Computed values

According to r2SCAN+D3, kagome Fe<sub>3</sub>Sn<sub>2</sub> has a magnetic moment of 1.43 μB/atom. When it is measured, the net moment is 1.18 μB/atom (roughly, at 5 K).